{"formula": "NbMnCoAl", "sg": "#216", "case": "under biaxial strain of -1.5% in the (001) plane, other dimensions fixed", "xc": "DFT (r2SCAN)", "strain energy per atom [meV atom⁻¹]": 9.797, "average in-plane normal stress (+ tensile, − compressive) [GPa]": -8.394}
{"formula": "In3GaP4", "sg": "Pmm2", "measured": "In0.75Ga0.25P (P63mc): band gap 1.6 eV (nanostructure, 10 K, photoluminescence assigned to band-to-band emission)", "xc": "HSE06@PBE", "calculated bandgap energy [eV]": 1.56}
{"formula": "MgFe2O4", "sg": "I41/amd", "case": "-2.4% uniaxial strain along [100], other dimensions held", "measured": "unstrained MgFe2O4 (spinel, Fd-3m): saturation moment per atom 0.157 μB (extrapolated to 0 K)", "xc": "DFT (PBEsol)", "net spin moment [Bohr magnetons per atom]": 0.01}
{"formula": "InGaSbAs", "sg": "#25", "xc": "optB88-vdW", "remark": "doubtful: it includes the strain energy of another functional's geometry", "formation energy per atom [eV/atom]": -0.16}
{"formula": "In2GaAl3N6", "sg": "Cm", "xc": "MACE-MPA-0 (machine-learned potential)", "volume per atom [Å^3/atom]": 12.4}
{"formula": "BaTiO2S", "sg": "#123", "xc": "PBE+U", "θD from the mean sound velocity [K]": 478.6}
{"formula": "Al6PAs2Sb3", "sg": "#156", "case": "biaxial ε∥ = +0.75%, (0001) plane", "xc": "DFT-LDA", "orientationally averaged effective hole mass (harmonic average) [m0]": 0.262, "strain energy per atom [meV atom⁻¹]": 1.239, "average in-plane normal stress (+ tensile, − compressive) [GPa]": 1.033}
{"formula": "HfWO5", "sg": "#25", "case": "biaxial ε∥ = +1%, (001) plane", "xc": "HSE06@PBE", "calculated bandgap energy [eV]": 1.55}